Computed values

Crystal & Space group & System & lab value & Method & Remark & Result \\
\hline
FePd8 & I4/mmm & - & - & SevenNet-l3i5 (machine-learned potential) & - & shear modulus (VRH average) 60.00 GPa; polycrystalline Young's modulus (Hill) 159.6 GPa; second-order elastic constant C$_{11}$ 254.5 GPa; second-order elastic constant C$_{12}$ 70.91 GPa; second-order elastic constant C$_{13}$ 138.6 GPa; second-order elastic constant C$_{33}$ 204.5 GPa \\
Pd$_{3}$S$_{2}$Sb$_{2}$ & I2$_{1}$3, no. 199 & Sb$_{\mathrm{S}}$[0] defect, 28-atom simulation cell, with respect to the elemental phases & - & hybrid DFT (HSE06) & doubtful: it includes the strain energy of another functional's geometry & defect formation enthalpy ΔH$_{f}$ 0.54 eV \\
full-Heusler AuBiSr$_{2}$ & - & (110) slab, film thickness 5.6 Å & - & hybrid DFT (HSE06) & - & ionization potential 3.21 eV \\
CaMnSb$_{2}$ & P4/nmm, no. 129 & (101) slab, film thickness 11.9 Å & - & hybrid DFT (HSE06) & not the ground state; doubtful: it includes the strain energy of another functional's geometry & specific surface energy 0.76 J/m2 \\
CaBi2TiO6 & R3 & Zn substituting for Bi (3-fold site), 1 in 6 & - & TASK & - & net magnetic moment of the simulation cell (spin only) 1 Bohr magnetons; highest spin moment of any atom 0.224 Bohr magnetons \\
Cl$_{2}$H$_{4}$O$_{2}$Sr & C2/c, no. 15 & S$_{\mathrm{Cl}}$ defect, site fraction 1/8 & - & r2SCAN+D3(BJ) & - & a 11.92 Å; cell length b 6.437 Å; unit cell dimension c 6.524 Å; average nearest-neighbor distance at the 2-coordinate dopant site 2.153 Å; ΔV$_{atom}$/V$_{atom}$ 1.211 % \\
Hf$_{8}$Si & I4/mmm, no. 139 & - & - & DFT-PBEsol & - & cell volume per atom 20.3 Å³ per atom \\
Ge$_{2}$PtTi$_{6}$ & P-62m, no. 189 & (10-10) slab, film thickness 18.6 Å & - & DFT (r2SCAN) & - & specific surface energy 2.22 J/m2 \\
C$_{8}$NbSi$_{7}$ & P-4m2, no. 115 & V$_{\mathrm{Nb}}$[0] defect, supercell of 64 atoms & - & GFN1-xTB (tight binding) & - & DOS near E$_{F}$ (about ±0.4 eV) 0.253 states/eV per atom \\
AuCaSb & P6$_{3}$mc, no. 186 & (10-10) slab, film thickness 12.1 Å & - & SG4 & - & ionization potential 3.86 eV \\
Cl$_{6}$Cs$_{2}$MnTl & Fm-3m, no. 225 & Tl$_{\mathrm{Cs}}$[0] defect, supercell of 40 atoms & - & DFT-PBEsol & - & DOS near E$_{F}$ (about ±0.4 eV) 0.176 states/eV per atom; spin polarisation in the vicinity of the Fermi level 99.94 %; net magnetic moment of the simulation cell (spin only) 16 Bohr magnetons; highest spin moment of any atom 3.736 Bohr magnetons \\
CuIn$_{2}$Pd$_{9}$ & P4/mmm, no. 123 & Cu$_{\mathrm{In}}$[0] defect, 24-atom simulation cell, with respect to the elemental phases & - & BEEF-vdW & doubtful: it includes the strain energy of another functional's geometry & defect formation enthalpy ΔH$_{f}$ 1.16 eV \\
InN$_{2}$Sc & P3m1, no. 156 & Ca$_{\mathrm{Sc}}$ defect (site 2 of 2), site fraction 1/8 & - & vdW-DF-cx & - & net magnetic moment of the simulation cell (spin only) 0.978 Bohr magnetons; highest spin moment of any atom 0.174 Bohr magnetons \\
As$_{3}$In$_{8}$P$_{4}$Sb & Cm, no. 8 & - & - & vdW-DF3-opt2 & - & calculated energy of the lowest unoccupied state relative to the highest occupied state 0.034 eV \\
Al$_{8}$Au$_{3}$CaCu & C2/m, no. 12 & - & - & DFT-PBEsol & - & formation energy -0.34 eV per atom \\
Hf$_{3}$N$_{4}$V & R-3m, no. 166 & - & - & DFT-PBEsol & - & DOS near E$_{F}$ (about ±0.4 eV) 0.459 states/eV per atom \\
kesterite-type Cu$_{2}$GeSe$_{4}$Zn & - & - & Cu2GeSe4Zn (I-42m): volume 21.73 Å³/atom (diffraction) & DFT-PBEsol & - & cell volume per atom 21.5 Å³ per atom \\
BiTi$_{2}$ & I4/mmm, no. 139 & (100) slab, film thickness 8.1 Å & - & DFT-PBEsol & doubtful: the cells may differ in a second way, such as a distortion that only some of them made, so their differences needn't come from the stated change & workfunction 4.08 eV \\
Cu$_{3}$Mn$_{2}$Ni$_{3}$ & R32, no. 155 & - & - & PET-OMat-S (machine-learned potential) & - & cell volume per atom 12.1 Å³ per atom \\
Ba2SnBi2 & P4/mbm & (100) surface, 21.0 Å film & - & DFT (LDA) & - & workfunction 3.15 eV \\
Ge$_{5}$Si$_{4}$Sn$_{3}$ & Cm, no. 8 & C$_{\mathrm{Ge}}$ defect (site 5 of 5), site fraction 1/15 & - & hybrid DFT (HSE06) & doubtful & energy of substitution 2.32 eV \\
C$_{2}$Hf$_{2}$Ti & C2/m, no. 12 & (100) slab, film thickness 9.5 Å & - & DFT (r2SCAN) & - & calculated band gap 0.00 eV \\
NiSeS & P213 & (001) surface, 11.3 Å film & - & r2SCAN+rVV10 & doubtful: it includes the strain energy of another functional's geometry & specific surface energy 0.53 J/m2 \\
Sb$_{2}$SnTi$_{6}$ & P-62m, no. 189 & (10-10) slab, film thickness 6.2 Å & - & PET-OMAD-S (machine-learned potential) & - & specific surface energy 1.57 J/m2 \\
Ir$_{2}$MnMo & P4/mmm, no. 123 & N$_{\mathrm{i}}$[0] defect, supercell of 32 atoms & - & DFT-PBEsol & - & DOS near E$_{F}$ (about ±0.4 eV) 0.696 states/eV per atom; spin polarisation in the vicinity of the Fermi level -8.32 %; highest spin moment of any atom 1.618 Bohr magnetons \\
In$_{3}$Mg$_{8}$ & C2/m, no. 12 & (100) slab, film thickness 9.6 Å & - & DFT-PBEsol & - & workfunction 3.71 eV \\
MgNi3 & P-4m2 & - & - & SCAN & - & DOS near E$_{F}$ (about ±0.4 eV) 1.088 states/eV per atom \\
AgAl$_{2}$Ti & P4/mmm, no. 123 & V$_{\mathrm{Ti}}$[0] defect, supercell of 32 atoms & - & hybrid DFT (HSE06) & - & DOS near E$_{F}$ (about ±0.4 eV) 0.335 states/eV per atom \\
diamond (C) & - & - & refractive index 2.41 (diamond, at 600 nm) & DFT-PBEsol & - & E$_{onset}$ (α = 10 μm⁻¹) 5.624 eV; optical reflectance for 589 nm light 17.74 %; refractive index at 589 nm 2.456; extinction coefficient at 589 nm 0.000; refractive index at 193 nm 3.027; extinction coefficient at 193 nm 0.332 \\
InGa3Al2N6 & P31m & O substituting for N (next to 1 Al and 3 Ga), 1 in 18 & - & hybrid DFT (HSE06) & - & calculated maximum bandgap in the neighbourhood of the Fermi energy 2.950 eV; calculated energy of the lowest unoccupied state relative to the highest occupied state 0.000 eV \\
Y4HfCN4 & I4/m & - & - & PET-OMat-S (machine-learned potential) & - & compression modulus 163 GPa \\
hexagonal V$_2$GaC & P6$_3$/mmc, No. 194 & Hg$_\text{Ga}$ center, 1 of 8 replaced & - & HISS & - & DOS near E$_{F}$ (about ±0.4 eV) 0.387 states/eV per atom \\